{"compound": "Si5CGe4", "space_group": "#160", "system": "-1% uniaxial strain along [0001]", "method": "DFT-r2SCAN", "lattice constant a [Å]": 3.782, "lattice constant c [Å]": 45.90, "density [g/cm³]": 3.881, "mean distance to the nearest neighbour [Å]": 2.242, "shortest distance from C to its first shell of neighbours [Å]": 1.893, "longest distance from C to its first shell of neighbours [Å]": 1.893}
{"compound": "PbSiS3", "space_group": "#161", "system": "+1% uniaxial strain along [0001]", "method": "DFT-HSE06", "computed band gap [eV]": 2.14}
{"compound": "CaSrTi2O6", "space_group": "Pmm2", "system": "-1.5% biaxial strain in the (001) plane, other dimensions held", "method": "DFT-PBE", "energy relative to the unstrained cell [meV/atom]": 6.636, "mean in-plane stress, positive in tension [GPa]": -6.020}
{"compound": "CsCdFeF6", "space_group": "#74", "method": "PBE+U", "lattice constant a [Å]": 7.761, "lattice constant b [Å]": 7.816, "lattice constant c [Å]": 10.83}
{"compound": "Ga2AlN3", "space_group": "#156", "method": "PET-MAD-S 1.6 (machine-learned potential)", "shear modulus (Hill average) [GPa]": 117.4, "Young's modulus (Hill average) [GPa]": 293.3, "elastic constant C11 [GPa]": 388.3, "elastic constant C12 [GPa]": 115.3, "elastic constant C13 [GPa]": 80.68, "elastic constant C33 [GPa]": 423.4}
{"compound": "MgMnCo2Ag2", "space_group": "P21/m", "system": "-2.25% uniaxial strain along [001], other dimensions held", "method": "DFT-PBEsol", "mean distance to the nearest neighbour [Å]": 2.451, "shortest distance from Mg to its first shell of neighbours [Å]": 2.526, "longest distance from Mg to its first shell of neighbours [Å]": 2.737}
{"compound": "trigonal tellurium", "system": "+0.8% uniaxial strain along [11-20]", "method": "PBEsol+D3", "lowest optical phonon at the zone centre (negative if imaginary) [cm⁻¹]": 76.80}
{"compound": "HfSnSi2O8", "space_group": "#119", "system": "-1.2% biaxial strain in the (001) plane", "method": "HSE06@PBE", "computed band gap [eV]": 4.56}
{"compound": "In3B2AlSb6", "space_group": "#21", "method": "SevenNet-0 (machine-learned potential)", "remark": "doubtful: it relaxed to a cell whose proportions differ from the given one's by over 8%", "shear modulus (Hill average) [GPa]": 10.63, "Young's modulus (Hill average) [GPa]": 29.63, "Poisson's ratio (Hill average)": 0.394, "Vickers hardness (empirical estimate) [GPa]": 1.605, "longitudinal speed of sound in a polycrystal [km/s]": 3.305, "transverse speed of sound in a polycrystal [km/s]": 1.383}
{"compound": "BaCdSb2", "space_group": "#139", "system": "-4.5% biaxial strain in the (001) plane", "method": "RPBE", "energy relative to the unstrained cell [meV/atom]": 37.55, "mean in-plane stress, positive in tension [GPa]": -4.245}
{"compound": "ScGa5Al2O12", "space_group": "R3", "method": "MACE-MPA-0 (machine-learned potential)", "formation energy [eV/atom]": -2.47}
{"compound": "fcc nickel hydride", "method": "PET-OMat-S (machine-learned potential)", "volume [Å³/atom]": 6.4}
{"compound": "Hf3Ti5N8", "space_group": "#123", "method": "DFT-PBE", "volume [Å³/atom]": 10.5}
{"compound": "SiGe", "space_group": "#186", "system": "-4.5% biaxial strain in the (11-20) plane, other dimensions held", "method": "DFT-PBEsol", "remark": "without LO-TO splitting", "highest zone-center phonon frequency [cm-1]": 528, "measured": "Si0.5Ge0.5 (diamond-type random alloy, Fd-3m): highest zone-centre phonon = 490 cm⁻¹ (film, 300 K, Raman scattering)"}
{"compound": "CuAu-ordered GaAlN2", "system": "+1% biaxial strain in the (001) plane", "method": "DFT-PBE", "lowest optical phonon at the zone centre (negative if imaginary) [cm⁻¹]": 252.6}
{"compound": "TiN (titanium nitride)", "method": "PBE+SOC", "density of states within about 0.2 eV of the Fermi level [states/eV per atom]": 0.421, "mean Fermi velocity [10⁵ m/s]": 7.053}